compound	space group	case	functional	remark	highest Γ-point phonon frequency [cm⁻¹]	lab value
SnTeS4	P2/m	-	optB88-vdW	without LO-TO splitting	306	-
Mn3ZnC	Pm-3m	+2.4% biaxial strain in the (110) plane, other dimensions held	PBEsol	without LO-TO splitting	716	-
TiHf2Mg2	I4/mmm, no. 139	-	r2SCAN	without LO-TO splitting	245	-
InBrI2	Cm, no. 8	-	HSE06+D3	without LO-TO splitting	252	-
MoTiTe4	Pmmn, no. 59	-	r²SCAN+rVV10	without LO-TO splitting	284	-
Li2H4O2BrI	Pmm2, no. 25	+1% [001] uniaxial strain	PBEsol	without LO-TO splitting	3370	-
titanium orthosilicate	Cmmm, no. 65	+1.5% [010]/[001] shear strain	r2SCAN	without LO-TO splitting	874	-
NiIrZrSi2	I-4m2, no. 119	-	SevenNet-0 (machine-learned potential)	without LO-TO splitting	508	-
CV2	P-3m1, no. 164	-1.2% [11-20] uniaxial strain	GFN1-xTB (tight binding)	without LO-TO splitting	435	-
ScVO4	Cmcm	-	PET-OMAD-S (machine-learned potential)	without LO-TO splitting	921	ScVO4 (I41/a): highest zone-centre phonon = 826.1 cm⁻¹ (powder, Raman)
AlNaGeO4	I-4, no. 82	-	r2SCAN	without LO-TO splitting	889	-
RbTaO3	R-3	on the lattice of KTaO3	HSE06	without LO-TO splitting	820	-
AgCdScY	P4mm, no. 99	-	PET-MAD-S 1.6 (machine-learned potential)	without LO-TO splitting	180	-
C40 tantalum disilicide	-	-	PBEsol	without LO-TO splitting	410	-
Hg4Mg3Se2Te5	R3m	-	PET-MAD-S 1.6+D3(BJ) (machine-learned potential)	without LO-TO splitting	303	-
PtSrGe3	I4mm, no. 107	-	HISS	doubtful: differences from other cells or methods may come from unequal k-meshes, smearings or other settings; without LO-TO splitting	229	-
TaNb5S6	P-31m	+3% biaxial strain in the (0001) plane	MACE-MPA-0 (machine-learned potential)	without LO-TO splitting	361	-
CdMgSeTe	I212121, no. 24	-	PET-OMAD-S (machine-learned potential)	without LO-TO splitting	265	-
CuAgSn8	C222	-	r2SCAN	without LO-TO splitting	144	-
SrCs2F4	I4/mmm, no. 139	ε_biax = -0.5% in the (001) plane	PET-OMAD-S+D3(BJ) (machine-learned potential)	without LO-TO splitting	401	-
YGaF6	R-3	on the lattice of InGaF6	PBEsol	without LO-TO splitting	607	-
pyrite-type silicon diarsenide	-	-	r2SCAN	without LO-TO splitting	317	-
Zr3SeS5	R3, no. 146	-	HSE06+D3	without LO-TO splitting	334	-
SnAg2CuTe4	I-42m, no. 121	-	SevenNet-l3i5 (machine-learned potential)	without LO-TO splitting	174	-
Al7Ag	P4/mmm, no. 123	-	PBEsol	without LO-TO splitting	311	-
Cu2RhSc	P4/mmm, no. 123	-	HSE06	without LO-TO splitting	250	-
H4SnP2F2	C2/m, no. 12	ε_biax = -1% in the (001) plane	HSE06+D3(BJ)	without LO-TO splitting	2522	-
L10 PtV	-	ε_biax = +3% in the (100) plane	vdW-DF2	without LO-TO splitting	158	-
CaCuIn5	P4/mmm	-	PET-OMat-S (machine-learned potential)	without LO-TO splitting	174	-
GdTeCl	P4/nmm	-	r2SCAN	without LO-TO splitting	264	-
HgCd4S3Te2	R3m, no. 160	-	PET-OMat-S (machine-learned potential)	without LO-TO splitting	270	-
ZnMg3Ca2	R-3m, no. 166	-	PET-OMAD-S (machine-learned potential)	without LO-TO splitting	292	-